{"formula": "ZnIn2TiO6", "sg": "R3", "xc": "evGW@r2SCAN", "calculated E_g [eV]": 4.53}
{"formula": "K2CuCl", "sg": "Cmcm", "xc": "PET-MAD-S 1.6 (machine-learned potential)", "remark": "without LO-TO splitting", "highest optical phonon frequency at Γ [cm^-1]": 223}
{"formula": "ZrGa2", "sg": "P6/mmm", "xc": "DFT (LDA)", "minimum optical phonon frequency ω_min at the Γ point (imaginary modes negative) [cm^-1]": 28.90}
{"formula": "Ti2RuSi2", "sg": "C2/m", "xc": "DFT-r2SCAN", "density [g/cm^3]": 5.730, "avg. NN distance r_NN [angstrom]": 2.454, "mean Ru–neighbor distance (4 nearest neighbors) [angstrom]": 2.344}
{"formula": "Ni4Zn3Al", "sg": "I4/mmm", "xc": "r2SCAN+rVV10", "volume [A^3/atom]": 11.5}
{"formula": "MgCdZnO3", "sg": "P-3m1", "case": "-2% uniaxial strain along [0001]", "xc": "DFT-PBEsol", "volume [A^3/atom]": 10.5}
{"formula": "CaTe", "sg": "Pm-3m", "case": "at 1.5 GPa", "xc": "DFT-HSE06", "remark": "doubtful: the gap is so narrow that the bands may be crossed or inverted", "calculated E_g [eV]": 0.13, "lab value": "CaTe (Fm-3m) at ambient pressure: optical gap = 4.1 eV"}
{"formula": "KMg4Sb3", "sg": "R-3m", "case": "+3% biaxial strain in the (0001) plane", "xc": "DFT-r2SCAN", "energy difference ΔE with respect to the unstrained lattice [meV/atom]": 14.16, "average in-plane normal stress (+ tensile, − compressive) [GPa]": 2.349}
{"formula": "TaNbW2C2", "sg": "Pm", "xc": "r2SCAN+rVV10", "N(E) within ~0.2 eV of E_F [states/eV per atom]": 0.378}
{"formula": "Ca2BiI", "sg": "R-3m", "xc": "DFT-r2SCAN", "ΔH_f [eV atom⁻¹]": -1.42}
{"formula": "YZrSb2", "sg": "R-3m", "xc": "DFT-HSE06", "N(E) within ~0.2 eV of E_F [states/eV per atom]": 0.460, "average electron speed at the Fermi level [10⁵ m/s]": 5.692}
{"formula": "CdSc2O4", "sg": "P-42m", "xc": "DFT-HSE06", "volume [A^3/atom]": 16.5}
{"formula": "Mg3ZnSeTe3", "sg": "Cm", "case": "+0.75% biaxial strain in the (100) plane", "xc": "DFT-HSE06", "calculated E_g [eV]": 2.49}
{"formula": "TaRu2Cu", "sg": "Fm-3m", "xc": "DFT-PBEsol", "ΔH_f [eV atom⁻¹]": -0.08}
{"formula": "RuPt2CuAl2", "sg": "P-4m2", "xc": "DFT (LDA)", "remark": "doubtful: it includes the strain energy of another functional's geometry", "ΔH_f [eV atom⁻¹]": -0.16}
{"formula": "Al3GaN2AsSb", "sg": "Pmm2", "xc": "DFT-HSE06", "N(E) within ~0.4 eV of E_F [states/eV per atom]": 0.113, "maximum phonon frequency at Γ (simulation cell) [cm^-1]": 788.0}